Computed values

Calculations on Ga2S3 in Pmmn with r²SCAN+rVV10 yield a formation energy of -0.77 eV atom⁻¹. Experimentally, Ga2S3 (Cc) has a formation enthalpy of -516.3 kJ/mol, or -1.07 eV/atom (298 K).

With optB86b-vdW, we obtain for TlAuCl4 in C2/c a cell volume per atom of 27.5 Å³/atom. Experimentally, it has a volume of 28.26 Å³/atom (diffraction).

With r²SCAN+rVV10, we obtain for CsInAs in P4/nmm a cell volume per atom of 34.3 Å³/atom.

Calculations on K2NbSbO6 in I4/mmm with HSE06, of the electrons alone, at long wavelengths yield an index of refraction of 2.060 and a Δn of 0.014.

With DFT-r2SCAN, we obtain for NaHg in I4/mmm a cell volume per atom of 25.2 Å³/atom. In experiments on NaHg (Cmcm), the volume is 25.26 Å³/atom (diffraction).

Calculations on LuCuSe2 in P3m1 with DFT-r2SCAN yield a static dielectric constant of 15.3.

Calculations on LiCaCd in Imma with DFT-r2SCAN yield an α_sol (flat surface) of 21 %, a quasi-static Q_LSPR (−ε1/ε2) at 633 nm of 1.73, a R(633 nm) of 77 %, a light transmittance τv of a layer of thickness 10 nm under daylight illumination of 51 %, an absolute reflectance anisotropy between polarizations at 633 nm of 16 points and an intermediate-to-maximum principal plasma frequency ratio of 0.72.

With DFT-r2SCAN, we obtain for NbFeRh2 in P4/mmm a ρ_calc of 10.13 g/cm3, a crystal binding energy relative to isolated atoms of 5.83 eV atom⁻¹ and a density of states at the Fermi level of 0.58 per eV per atom.

With isotropic Eliashberg theory in PBEsol, we obtain for rock-salt ScS in Fm-3m an isotropic Eliashberg Tc of 6.0 K. In experiments on ScS (Fm-3m), the superconducting temperature is 4.8 K (by specific heat, on a polycrystal).

Calculations on MgRuB in P6_222 with DFT-r2SCAN yield a formation energy of -0.18 eV atom⁻¹.

Calculations on Ca3Tb2Si3O12 in Ia-3d with DFT-r2SCAN yield a static dielectric constant of 12.6.

Calculations on Mg3P2 in P-3m1 with a calculation of effective masses (r²SCAN on HSE06's structure, without spin-orbit coupling) yield an average effective mass of holes with the r²SCAN functional of 0.42 m_e, a DOS effective mass of electrons mde of 0.56 m_e, a m*e along the lightest axis of 0.26 m_e, an electron effective mass in the heaviest direction of 0.41 m_e, an interband spacing to the next-higher band at the electron band edge of 3.52 eV and a hole DOS mass of 0.74 m_e.

With DFT-PBEsol, we obtain for sudburyite (PdSb) in P63/mmc an electron-phonon resistivity at 300 K of 14.3 uOhm cm.

Calculations on ScOI in C2/m with DFT-r2SCAN yield an ε∞ of 4.77.

With DFT-r2SCAN, we obtain for MoGeSi in P4/nmm a formation energy of -0.27 eV atom⁻¹.

With PBEsol, at 300 K with vibrations, we obtain for Na2BaHgSb2 in P3m1 a V(300 K) from PBEsol including phonons of 29.55 Å³/atom.